Computed values

With DFT-r2SCAN, we obtain for Li13I17 (Fmm2) an ε_inf of 4.04.

Calculations on CoTmCsS₃ (Cmcm) with DFT-HSE06 (remark: 4f levels left out) yield a theoretical smallest valence-to-conduction band separation at the same k-point of 2.54 eV.

With Boltzmann equation in r2SCAN+rVV10, we obtain for Mg₃H₄O (R-3m) an off-diagonal share of the lattice thermal conductivity at room temperature from r2SCAN Boltzmann transport of 2.00 %, a mean fractional phonon linewidth ⟨Γ/ω⟩ at room temperature from vdW-corrected r²SCAN of 1.4 % and an average lattice thermal conductivity at room temperature from the Boltzmann transport equation with r2SCAN of 17.16 W m⁻¹ K⁻¹.

Calculations on Pt₃Ir₄Hf₄Sc₃Sb₇ (R3m) with DFT-r2SCAN yield an atomic volume of 21.1 A^3/atom.

Calculations on RhPO₄ (rhodium phosphate) (Imma) with DFT-r2SCAN yield a modulus of rigidity (G) of 73 GPa and a tensile modulus of 183 GPa.

With DFT-r2SCAN, we obtain for Bi₄Sr₃O₉ (Cc) (temperature: 300) a κL along c at room temperature (r2SCAN-BTE) of 0.90 W m⁻¹ K⁻¹.

With DFT-r2SCAN, we obtain for Cs₆SCl (C2/m) a r2SCAN resistivity of a square wire of width 8 nm at room temperature, including any spin-orbit correction of 65.2 μΩ-cm, a Drude relaxation time at room temperature (r2SCAN, with any spin-orbit correction) of 37.2 fs, a phonon-limited resistivity at 77 K from the Ziman formula (r2SCAN, including any spin-orbit correction) of 8.07 μΩ-cm, a plasma energy ħω_p calculated with r2SCAN, including any SOC shift of 1.96 eV, a d ln ρe-ph/dT at room temperature (r2SCAN, SOC-corrected where applicable) of 0.338 % per K and an electrical resistivity anisotropy ratio (max/min) of 2.77.

With DFT-r2SCAN, we obtain for a PdBeSe₂(201) slab (P-4m2) (remark: may be polar) a surface energy of 0.74 J m-2.

Calculations on Mg2SnS2Cl4 (P-3m1) with r2SCAN+rVV10 with independent particles and HSE06's gap, at 589 nm yield a double refraction at 589 nm (if that is longer than the direct-gap wavelength) of 0.132 and an index of refraction at λ = 589 nm (if hν is below the direct bandgap) of 2.12.

Calculations on PtRb₄ (Cmcm) with r2SCAN+rVV10 yield a formation energy from the elements of 0.00 eV atom⁻¹.

Calculations on the (10-13) surface of Mn3CoNi2 (P-3m1) with DFT-r2SCAN yield a work function Φ of 4.16 eV.

Calculations on SnSrSb₂ (I-42d) with DFT-r2SCAN yield a theoretical smallest valence-to-conduction band separation at the same k-point of 0.59 eV.

Calculations on HfTi3TaN5 (Cm) with DFT-r2SCAN yield a modulus of rigidity (G) of 177 GPa and a tensile modulus of 441 GPa.

With DFT-r2SCAN, we obtain for BeTe (F-43m) a formation energy from the elements of -0.47 eV atom⁻¹.

With DFT-r2SCAN, we obtain for Al₄Ir (C2/m) (wavelength: 633, thickness: 10) a b* value of 0.0, a C*ab of 2, an integrated solar absorptance A_sol of an optically flat surface of 44 %, a visible light transmission (VLT) at 10 nm film thickness of 27 %, a spectral width of the hyperbolic region of 0.32 eV and a difference in %R between polarizations (λ = 633 nm) of 24 points.

Calculations on Al₂MgSiN₄ (P2₁) with DFT-r2SCAN yield a highest piezoelectric coupling k² for thickness-longitudinal vibration of 7.3 %, a maximum longitudinal piezoelectric coefficient d33 of 5.6 pC/N, a maximum longitudinal piezoelectric stress coefficient of 1.51 C/m², a maximum effective transverse piezoelectric coefficient e31,f of 1.05 C/m², a g33,max of 60.3 mV m/N and a maximum energy harvesting figure of merit e31,f²/ε of 12.7 GPa.

Calculations on orthorhombic calcium ferrate(IV) with r2SCAN+U yield a maximum local magnetic moment of 3.48 Bohr magnetons, a magnetization of 0.87 T, a spin polarization ratio at the Fermi energy (absolute value) of 100 % and an E(lowest non-FM order) − E(FM) of 15 meV per magnetic atom. When CaFeO3 (Pnma) is measured, the ordered moment is 3.5 μB (for Fe, the larger of two Fe moments, in a spiral model, at 15 K, by neutron diffraction, on a powder).

With Boltzmann equation in r2SCAN+rVV10, with Li's mass set to 2, we obtain for LiBSe₂ (I-42d) (temperature: 300, grain: 20, mass of: Li, mass: 2.0) a direction-averaged κL (20 nm grains, 300 K, r²SCAN phonon BTE, one element's mass changed) of 3.72 W m⁻¹ K⁻¹.

Calculations on GaSc₂Si (Amm2) (spin-orbit: if heavy) with phonons alone in r2SCAN, at 300 K yield a ρph(300 K) from r2SCAN with any SOC correction of 25.82 μΩ-cm and a conduction-electron mean free path at room temperature calculated with r2SCAN plus any correction for spin-orbit interaction of 6.4 nm.

Calculations on NiAs-type vanadium monotelluride (P6₃/mmc) with DFT-HSE06 yield a theoretical smallest valence-to-conduction band separation at the same k-point of 1.16 eV.

Calculations on tetragonal lead titanate (P4mm) (temperature: 300) with DFT-HSE06 yield a largest eigenvalue of the κl tensor at room temperature (HSE06 + BTE) of 6.12 W m⁻¹ K⁻¹, an average isotopically pure lattice thermal conductivity at room temperature (BTE, HSE06) of 5.21 W m⁻¹ K⁻¹, a 4ph share of the total scattering rate of heat-carrying phonons at room temperature (HSE06 phonon BTE) of 16.8 %, a cutoff MFP giving half of the total lattice thermal conductivity at room temperature by the BTE with the HSE06 hybrid functional of 23.9 nm, a HSE06 lattice thermal conductivity in the a direction at room temperature from the phonon BTE of 6.12 W m⁻¹ K⁻¹ and a lattice thermal conductivity along the b axis at room temperature from the Boltzmann transport equation with HSE06 of 6.12 W m⁻¹ K⁻¹. When it is measured, the thermal conductivity is 2 W/(m K) (single crystal).

Calculations on Y₂Zr₂O₇ (yttrium zirconate) (Fd-3m) with r2SCAN0 yield an ε_inf of 3.91, a min. optical phonon freq. (Γ point) of 61 cm⁻¹ and a highest Γ-point phonon frequency including LO–TO splitting of 806 cm⁻¹.

With r2SCAN+rVV10 with the gap of HSE06, with independent particles, we obtain for InSb3O6 (P21) a k (film, λ = 193 nm) of 1.11 and a thin-film refractive index (n) at λ = 193 nm of 2.15.

With DFT-r2SCAN, we obtain for PdZrSb (Pnma) a vF of 3.42 10⁵ m/s.

With DFT-r2SCAN, we obtain for Ga₂ReGe (P4₂/mnm) a density of 9.02 g/cm³, a formation energy with respect to competing phases of 24 meV atom⁻¹ and a cohesive energy Ec of 4.36 eV atom⁻¹.

Calculations on a SiBCP(01-12) slab (R3m) with r2SCAN+rVV10 (remark: may be polar) yield a surface energy of 2.42 J m-2.

Calculations on Ta₃YO₉ (P2₁/m) with DFT-r2SCAN yield a fraction of the positive contribution to thermal expansion canceled by modes with negative Grüneisen parameters at room temperature (r2SCAN) of 0.00 % and a mean linear thermal expansion coefficient at room temperature within the full quasi-harmonic approximation (r2SCAN) of 6.4 ppm/K.

With DFT-PBEsol, we obtain for Zr₂Si (dizirconium silicide) (I4/mcm) a formation energy from the elements of -0.85 eV atom⁻¹. In experiments on it, the formation enthalpy is -210 kJ/mol, or -0.724 eV/atom (298 K).

With DFT-r2SCAN, we obtain for BiIr₂RhTiHf₂Sb₂ (I-4m2) an atomic volume of 20.6 A^3/atom.

Calculations on Ag2HgGeSe3S (Cm) (temperature: 300) with PET-OMAD, anharmonic (SCPH), on a structure that the potential relaxed and DFT didn't yield a static ω_min in the supercell (SCPH, ML potential, T = 300 K) of 14 cm⁻¹, a static frequency of the softest cell-doubling mode at room temperature (SCPH, machine-learned potential) of 14 cm⁻¹, a static frequency of the lowest-lying zone-centre optic mode, provided it is polar, at room temperature by SCPH with a machine-learning interatomic potential of 21 cm⁻¹, a SCPH anharmonicity parameter σ at room temperature with quantum nuclear motion, using a machine-learning interatomic potential of 0.34, a F_vib(300 K, SCPH, MLIP) of -53.8 meV atom⁻¹ and a minimum T with no imaginary phonon modes (SCPH + MLIP) of 0.0 K.

Calculations on the (103) surface of ReTc2Si (P4/mmm) with DFT-r2SCAN yield a surface energy of 2.60 J m-2.

With DFT-r2SCAN, we obtain for Sn₂Ir₃Ge (P-62m) a density of 12.90 g/cm³, a formation energy with respect to competing phases of 45 meV atom⁻¹, a cohesive energy Ec of 5.55 eV atom⁻¹ and a density of states at the Fermi level of 0.20 per eV per atom.